Simulation summary

Crystal & Symmetry & System & Theory & Result & measured \\
\hline
ZnAg$_{2}$SiS$_{4}$ & #82 & uniaxial strain ε = -0.8% along [110] & HISS & calculated minimum direct energy gap 3.607 eV; E(ε) − E(0) 0.268 meV per atom; σ$_{uniaxial}$ (tensile > 0) -0.522 GPa & unstrained ZnAg2SiS4 (monoclinic, Pc): band gap = 3.28 eV (direct) \\
Li$_{2}$KF$_{3}$ & #71 & ε$_{biax}$ = +1.6% in the (010) plane, all other strains zero & GW (G0W0 from HSE06) & calculated minimum direct energy gap 11.65 eV & - \\
AlGa$_{2}$InP$_{4}$ & #156 & - & DFT-HSE06 & calculated minimum direct energy gap 1.852 eV & - \\
ordered Na$_{1.5}$Li$_{0.5}$Se & #115 & - & DD-PBE0 & calculated minimum direct energy gap 3.848 eV & - \\
BaB$_{2}$SiTe$_{6}$ & #1 & lattice fixed to that of BaB$_{2}$SiSe$_{6}$ & M05-2X & calculated minimum direct energy gap 3.704 eV & - \\
Ga$_{3}$In$_{2}$P$_{2}$As$_{3}$ & #44 & -2% biaxial strain parallel to (001) & DFT-HSE06 & calculated minimum direct energy gap 1.175 eV; E(ε) − E(0) 6.999 meV per atom; average in-plane stress (σ$_{xx}$ + σ$_{yy}$)/2 (tensile > 0) -2.396 GPa & - \\
Al4PAs3 & P-4m2 & - & MN12-SX & calculated minimum direct energy gap 2.206 eV & - \\
Ga$_{2}$SeTe$_{2}$ & #9 & -1% biaxial strain parallel to (010) & GW (G0W0 from r²SCAN) & calculated minimum direct energy gap 2.146 eV & unstrained Ga2SeTe2 (defect zincblende with ordered vacancy planes, F-43m): band gap = 1.22 eV (optical transmission and reflectance) \\
ordered Sc$_{0.5}$Al$_{0.5}$N & #59 & uniaxial strain ε = +3% along [100] & DFT-HSE06 & calculated minimum direct energy gap 2.051 eV & - \\
ZnAl2SeTe3 & P1 & -0.75% uniaxial strain along [001] & RS-DDH & calculated minimum direct energy gap 2.571 eV & - \\
BaMg$_{2}$AsBi & #156 & - & DFT-r2SCAN & calculated minimum direct energy gap 1.056 eV & - \\
wurtzite BeTe & - & ε$_{biax}$ = +2.4% in the (0001) plane, all other strains zero & N12-SX & calculated minimum direct energy gap 3.212 eV & unstrained BeTe (F-43m): smallest direct gap = 4.2 eV \\
Ga$_{2}$In$_{2}$SSe$_{3}$ & #6 & ε$_{biax}$ = -3% in the (001) plane, all other strains zero & DD-r²SCANH & calculated minimum direct energy gap 2.251 eV & - \\
Tl$_{2}$CaSiSe$_{4}$ & #121 & - & DD-RSH-CAM+SOC & calculated minimum direct energy gap 1.477 eV & - \\
Bi$_{2}$SrS$_{6}$ & #162 & [1$\bar{1}$00] axis strained by +2%, remaining dimensions unchanged & DFT-HSE06 & calculated minimum direct energy gap 0.760 eV; E(ε) − E(0) 2.433 meV per atom; σ$_{uniaxial}$ (tensile > 0) 1.410 GPa & - \\
KBiF4 & I41/amd & - & HSE12s & calculated minimum direct energy gap 6.409 eV; hole effective mass m$_{h}$* harmonically averaged over directions 2.301 m_e; Hill shear modulus 27.13 GPa; Young's modulus (Voigt–Reuss–Hill average) 71.72 GPa; c$_{11}$ 94.90 GPa; c$_{12}$ 47.75 GPa & - \\